DFT results

Compound  Space group  Case  lab value  Functional  Remark  Result
monoclinic ordered Sc0.5Ga0.5N  No. 8  -2% uniaxial strain along [010]  -  DFT (r2SCAN)  -  energy relative to the unstrained structure 3.227 meV/atom; longitudinal stress in uniaxial tension (+) or compression (−) -4.201 GPa
KH2I  P21/m  -  -  HSE06+D3  -  frequency of the lowest Γ-point optical mode (negative values denote imaginary frequencies) -177.4 cm⁻¹
monoclinic SrC2N2Se2  No. 15  -  -  DFT (r2SCAN)  -  volume per atom 20.9 Å³/atom
orthorhombic ordered Ga0.25Al0.75As0.25P0.5Sb0.25  No. 38  -  -  hybrid DFT (HSE06)  -  ω_max(Γ) of the simulation cell 420.2 cm⁻¹; mixing energy relative to GaAl3As3Sb and GaAl3P3Sb in the Amm2 structure -1.947 meV/atom
MgRh2NiC  P4/mmm  -1.6% biaxial strain in the (110) plane  -  DFT (PBEsol)  without LO-TO splitting  maximum zone-center phonon frequency (no LO-TO splitting) 632 cm⁻¹
VCoGe  F-43m  -  -  PBE0-1/3  -  calculated E_gap 2.67 eV
tetragonal KAgO  No. 129  -  KAgO (I-4m2): volume = 22.34 Å³/atom (diffraction)  MACE-MPA-0 (machine-learned potential)  -  volume per atom 18.1 Å³/atom
monoclinic Al2GaB2P5  No. 8  -  -  SevenNet-0 (machine-learned potential)  -  longitudinal sound speed in the polycrystalline material 6.947 km/s; polycrystalline transverse sound velocity 3.539 km/s; θD from the mean sound velocity 461.5 K
tetragonal ordered Cs0.5K0.5HI2  No. 97  -  -  r²SCAN+SOC  -  effective mass of electrons 0.72 mₑ
tetragonal BaSiCl5F  No. 107  -  -  hybrid DFT (HSE06)  -  calculated E_gap 4.92 eV
rhombohedral Ga3Al2N3P2  No. 160  on the lattice of Ga3Al2N3As2  -  DFT (r2SCAN)  -  mean nearest-neighbour distance 2.034 Å; ⟨d⟩ from the P site to its 4 NNs 2.300 Å
TiIrRhCd  F-43m  -  -  hybrid DFT (HSE06)  -  θD from the mean sound velocity 356.7 K
hexagonal KBeSb  No. 187  -  -  hybrid DFT (HSE06)  -  frequency of the lowest Γ-point optical mode (negative values denote imaginary frequencies) 91.43 cm⁻¹
rhombohedral ordered In0.4Ga0.6As0.4Sb0.6  No. 160  -  -  LC-ωPBE  -  calculated minimum direct band gap 3.977 eV
cubic ordered Hf0.5Ti0.5Ir3  No. 225  -  -  r²SCAN+rVV10  -  ΔHf -0.82 eV atom⁻¹
Co4Pt  Immm  on the lattice of Co4Ni  -  hybrid DFT (HSE06)  -  calculated E_gap 0.00 eV
NiAs-type BaO  P63/mmc  +2.4% uniaxial strain along [1-100]  -  PBEsol+D3(BJ)+SOC  -  energy relative to the unstrained structure 2.682 meV/atom; longitudinal stress in uniaxial tension (+) or compression (−) 1.882 GPa
trigonal Sn3S3Se2Te  No. 156  -  -  hybrid DFT (HSE06)  doubtful: it includes the strain energy of another functional's geometry  ΔHf -0.32 eV atom⁻¹
tetragonal Sr3LaFe4C4  No. 107  -  -  HISS  -  calculated E_gap 0.00 eV
Hg2MnZnS2Se2  P1  +3% biaxial strain in the (001) plane  -  hybrid DFT (HSE06)  -  largest local spin magnetic moment μ_spin 4.485 Bohr magnetons
monoclinic Mg2HgSeTe2  No. 8  -  -  hybrid DFT (HSE06)  without LO-TO splitting  maximum zone-center phonon frequency (no LO-TO splitting) 276 cm⁻¹
orthorhombic AgAuIn2Te4  No. 42  -  -  DFT (PBEsol)  -  hole effective mass mh* harmonically averaged over directions 0.512 mₑ; Voigt–Reuss–Hill shear modulus 5.95 GPa; Young's modulus (Voigt–Reuss–Hill average) 16.01 GPa; ω_max(Γ) of the simulation cell 204.7 cm⁻¹; mixing energy relative to AuInTe2 and AgInTe2 in the I-42m structure -2.879 meV/atom; Poisson's ratio (Voigt–Reuss–Hill average) 0.346
trigonal cerium oxytelluride (Ce2O2Te)  No. 164  -  -  TM  -  electronic density of states near the Fermi level (within about 0.2 eV) 1.624 states/eV per atom; spin polarization near EF 96.68 %; largest local spin magnetic moment μ_spin 0.890 Bohr magnetons
InGa2P2Sb  Imm2  -2.25% uniaxial strain along [010]  -  hybrid DFT (HSE06)  -  volume per atom 24.5 Å³/atom
rock-salt NaCl  -  +0.8% biaxial strain in the (110) plane  unstrained NaCl (Fm-3m): exciton binding energy = 0.8 eV (single crystal, n=1 Frenkel exciton); unstrained NaCl (halite, Fm-3m): refractive index = 1.5443 (at 589 nm, 291 K)  G0W0+BSE  -  electron–hole binding energy of the lowest direct excitonic state 0.855 eV; lowest dipole-allowed exciton energy 7.176 eV; 589 nm refractive index with excitonic contributions included 1.664
tetragonal NbNi2Cu  No. 139  -  -  DFT (PBEsol)  -  K0 216 GPa
Co2Ni2AsP  Imma  -  -  vdW-DF2  doubtful: the cell and its end members may not have kept one structure  mixing energy relative to CoNiP and CoNiAs in the P4/nmm structure 11.89 meV/atom
tetragonal CsTlSe  No. 129  -  -  hybrid DFT (HSE06)  -  calculated minimum direct band gap 1.594 eV
SrCa2As2  P-3m1  -  -  DFT (PBEsol)  -  ε(0) 14.6
SrCO3  R3m  -1% uniaxial strain along [1-100]  unstrained SrCO3 (Pnma): static permittivity = 8.85  DFT (r2SCAN)  -  ε(0) 7.7
orthorhombic ordered FrMnBr0.5Cl2.5  No. 38  -  -  DFT (PBEsol)  not the ground state  volume per atom 29.2 Å³/atom
cubic ordered Sr0.75Ca0.25Se  No. 221  -  -  DFT (PBEsol)  -  ρ_calc 4.476 g/cm³; mean nearest-neighbour distance 3.062 Å; unit cell dimension a 6.123 Å; Sr–neighbour distance averaged over the 6 closest atoms 3.062 Å; Ca–neighbour distance averaged over the 6 closest atoms 3.062 Å